Simulation summary

magnesium vanadium ruthenium germanide Mg3V4Ru8Ge (Pm-3m, #221)
functional: GGA-PBEsol
bulk elastic modulus: 226 GPa

ZnTa2F12 (R-3)
functional: HSE
computed minimum direct band gap: 8.42 eV

NaNbO3 (R3c)
functional: GGA-PBEsol
volume per atom: 11.9 Å³/atom
experiment: volume = 11.93 Å³/atom (84 K, diffraction)

CaLaLuHfO6 (Pc), (010) surface
functional: r²SCAN
valence band maximum below the vacuum level: 6.05 eV